Computed values

DFT (PBE) predicts that a N-on-O substitution (6-fold site) in La<sub>2</sub>CuO<sub>4</sub> (lanthanum copper oxide) (Cmce) (12.5% N-doped) has a DOS near E<sub>F</sub> (about ±0.4 eV) of 0.285 states/eV per atom.
DFT (PBEsol) predicts that a freestanding sheet of CdI2-type iron diiodide (1 monolayer) has a computed VBM–CBM gap of 0.00 eV.
HSE06@PBE gives a (001)-oriented surface of AgP<sub>2</sub> (silver diphosphide) (P2<sub>1</sub>/c) (t<sub>film</sub> = 18.1 Å) a computed VBM–CBM gap of 0.63 eV.
DFT (PBEsol) predicts that Te substituting for Bi in Li6SbBi (R-3m) (under -0.5% of biaxial strain in the (0001) plane ({111} on the underlying cubic axes), 1 in 4) has a lattice parameter along the a axis of 4.621 Å, a length of lattice vector c of 22.90 Å, an average distance from the dopant site to its 8 nearest neighbors of 2.866 Å and a volumetric strain based on volume per atom of 0.257 %.
DFT (PBEsol) gives Ge3 Si2 Sn1 (Cm) a ΔH<sub>f</sub> of 0.05 eV atom⁻¹.
DFT (PBEsol) gives a neutral vacancy on the N sublattice (site 2 of 2) in beta-niobium subnitride (27-atom supercell) a mean radial displacement of the defect's first coordination shell (positive outward) of 0.015 Å and a maximum host-atom displacement of 0.040 Å.
DFT (LDA) predicts that BaSrZrTiO6 (Pmmm) has a ΔH<sub>f</sub> of -3.59 eV atom⁻¹.
r2SCAN+D4 predicts that a freestanding sheet of Ga1 S3 Sb3 Se1 Te2 (Cm) (1 monolayer) (remark: doubtful) has an IP of 5.77 eV.
GFN1-xTB (tight binding) gives Al1 Ga3 In2 P6 (Cm) a cell volume per atom of 24.0 Å³/atom.
In experiments on PbS0.5Se0.5 (alloy, Fm-3m), the band gap is 0.33 eV (300 K). HSEsol gives Pb2SSe (Pmn21) a computed smallest direct gap of 0.560 eV.
PET-MAD-S 1.6 (machine-learned potential) gives L12 Pd<sub>3</sub>Au (Pm-3m) a compression modulus of 157 GPa.
Measurements on RbF (Fm-3m) find a volume of 22.43 Å³/atom (diffraction). SevenNet-0 (machine-learned potential) gives B1 rubidium fluoride a cell volume per atom of 23.5 Å³/atom.